Simulation summary

SnSi3 in P-4m2 by r²SCAN => lowest optical phonon at the zone centre (negative if imaginary) 107.0 cm⁻¹
tetragonal BaLiAgGeSe₄ in I4̄, +3% uniaxial strain along [001] by PBEsol (remark: doubtful) => mean electronic relative permittivity 7.084, long-wavelength refractive index (mean over directions) 2.662
rhombohedral BeCdSeTe in R3m by PET-OMat-S (machine-learned potential) => volume 21.5 Å³/atom
Ruddlesden-Popper Ba₃Zr₂S₇ in I4/mmm, -0.8% biaxial strain in the (001) plane by PBE => lattice constant a 4.984 Å, lattice constant c 25.85 Å, density 4.236 g/cm³, mean distance to the nearest neighbour 2.697 Å, shortest distance from Zr to its first shell of neighbours 2.494 Å, longest distance from Zr to its first shell of neighbours 2.596 Å; vs measured: unstrained Ba3Zr2S7 (I4/mmm): a = 4.998, c = 25.502 Å (295 K, diffraction)